compound, space group, system, functional, remark, result, experimental value
hexagonal LiO, P63/mmc, "Mg substituting for Li (site 2 of 2), 1 in 16", HSE, -, ΔE_sub 1.14 eV, -
CaF2, Fm-3m, "K substituting for Ca, 25% K", r2SCANh, -, computed width of the largest electronic gap close to EF 7.987 eV; total spin magnetic moment of the cell 1 μB; maximum site-projected spin moment 0.130 μB, undoped CaF2 (Fm-3m): band gap = 12.0 eV (approximate value)
Ti3Ir2NiAl3, "P-62m, no. 189", "Sn replacing Al (Sn_Al), 1 out of 9", optB88-vdW, doubtful: it includes the strain energy of another functional's geometry, ΔE_sub 0.95 eV, -
rutile RuO2, -, "Ag replacing Ru (Ag_Ru), 1 out of 8", LDA, -, density of states N(E) averaged over approximately EF ± 0.4 eV 0.565 states/eV per atom, -
Co4PtNi8, C2/m, "(100) surface, 7.8 Å film", HSE12s, -, density of states N(E) averaged over approximately EF ± 0.2 eV 0.221 states/eV per atom; electron spin polarization in an energy window around EF 10.29 %, -
LaAlGe2, -, "(001)-oriented film, film thickness ~7 Å, plane indexed on the ordered lattice, Cu replacing the outermost Al atoms", GGA-PBEsol, -, computed band gap 0.00 eV, -
Ti2Pt2SSe7, "P3m1, no. 156", "Cl replacing Se (Cl_Se) (site 6 of 7), 1 out of 21", r2SCAN+SOC, doubtful: it includes the strain energy of another functional's geometry, ΔE_sub -0.96 eV, -
Y2ScNiCu2Al3, "Amm2, no. 38", "neutral Al self-interstitial (Al_i), supercell of 36 atoms", GGA-PBEsol, -, density of states N(E) averaged over approximately EF ± 0.4 eV 0.621 states/eV per atom, -
BaPtS6, "P-1, no. 2", "neutral S vacancy (V_S) (next to 1 S), supercell of 24 atoms", r²SCAN, -, average displacement of first-nearest-neighbor atoms away from the defect site -0.837 Å; largest atomic shift in the host crystal 0.986 Å, -
La2Pd5PtGa, "Cm, no. 8", -, r²SCAN, -, average distance from Pt to its 10 nearest neighbors 2.849 Å; average distance from Pd to its 10 nearest neighbors 2.889 Å, -
TiMo3S5Se3, "P3m1, no. 156", -, vdW-DF-C09, -, density of states N(E) averaged over approximately EF ± 0.4 eV 0.161 states/eV per atom, -
hexagonal Cr2N(10-10) slab, -, film thickness 12.3 Å, HSE, -, computed band gap 0.00 eV, "bulk Cr2N (P-31m): band gap = 0 eV (metallic, no gap)"
LuScCu2O2Se2, P4mm, "neutral Lu vacancy, 32-atom cell, from the pure elements", optB86b-vdW, doubtful: it includes the strain energy of another functional's geometry, defect formation enthalpy ΔHf 7.44 eV, -
Pd7BiTe2(100) slab, "I4/mmm, no. 139", film thickness 6.5 Å, HSE, doubtful: it includes the strain energy of another functional's geometry, specific surface energy 0.65 J/m², -
V3Al, P4/mmm, "Cr substituting for V (9-fold site), 1 in 24", GGA-PBEsol, -, density of states N(E) averaged over approximately EF ± 0.4 eV 0.892 states/eV per atom, -
Sr2Ta2O7, C2/m, -, HSE, -, computed band gap 6.14 eV, Sr2Ta2O7 (Cmcm): band gap = 4.6 eV
CaFe2SiP, I4mm, -, HSE, -, density of states N(E) averaged over approximately EF ± 0.4 eV 0.495 states/eV per atom, -
Ti3Mo2Al, "P4/mmm, no. 123", "neutral Ti-on-Mo antisite defect (Ti_Mo), supercell of 24 atoms", r2SCAN+rVV10, -, density of states N(E) averaged over approximately EF ± 0.4 eV 0.933 states/eV per atom, -
B2 ScPd, -, "Ag replacing Pd (Ag_Pd), Ag doping level: 12.5%", AM05, doubtful, density of states N(E) averaged over approximately EF ± 0.4 eV 0.734 states/eV per atom, -
Cu2ZnSnS4, "I-4, no. 82", "Co replacing Zn (Co_Zn), 1 out of 4", GGA-PBEsol, -, ΔE_sub 1.16 eV, -
MgRuCoSi, "F-43m, no. 216", -, r²SCAN, -, volume 12.2 A^3/atom, -
CuBiSeTe, "R-3m, no. 166", "2D form, number of layers: 2", LDA, -, valence band maximum below the vacuum level 5.17 eV, -
kesterite Cu2ZnSnSe4, -, "As replacing Sn (As_Sn), 1 out of 5", GGA-PBEsol, doubtful, total spin magnetic moment of the cell 0.320 μB; maximum site-projected spin moment 0.026 μB, -
Na3YCl6, "R-3, no. 148", -, r²SCAN, -, bulk elastic modulus 23 GPa, -
Ag2HgSnSTe3, "Cm, no. 8", -, MS-B86bl, -, computed E_LUMO − E_HOMO 0.061 eV, -
Ta2Mo, "P-3m1, no. 164", "neutral Ta-on-Mo antisite defect (Ta_Mo), 36-atom supercell, Ta-rich conditions", r2SCAN+SOC, doubtful: it includes the strain energy of another functional's geometry, defect formation enthalpy ΔHf -0.04 eV, -
Ni2AlP(010) slab, "P21/c, no. 14", film thickness 13.6 Å, r²SCAN, -, nearest-neighbor distance averaged over all atoms 2.252 Å; slab thickness between the outermost nuclei 13.11 Å; minimum nearest-neighbour distance 2.143 Å, -
MgYPt2Si2(11-20) slab, "P-3m1, no. 164", film thickness 4.2 Å, HSE, doubtful: it includes the strain energy of another functional's geometry, specific surface energy 1.42 J/m², -
ScSbSe(110) slab, "P4/nmm, no. 129", film thickness 13.4 Å, LDA, -, electron work function 4.03 eV, -
AgCuAl(010) slab, "P21/m, no. 11", film thickness 6.6 Å, r²SCAN, doubtful, density of states N(E) averaged over approximately EF ± 0.2 eV 0.367 states/eV per atom, -
AgTl2CrCl6, "C2/m, no. 12", "Cd replacing Tl (Cd_Tl), 1 out of 8", SCAN0, -, computed width of the largest electronic gap close to EF 2.588 eV; total spin magnetic moment of the cell 13 μB; maximum site-projected spin moment 3.300 μB, -
BaRh2In(11-20) slab, "R-3m, no. 166", film thickness 11.5 Å, r²SCAN, -, electron work function 3.26 eV, -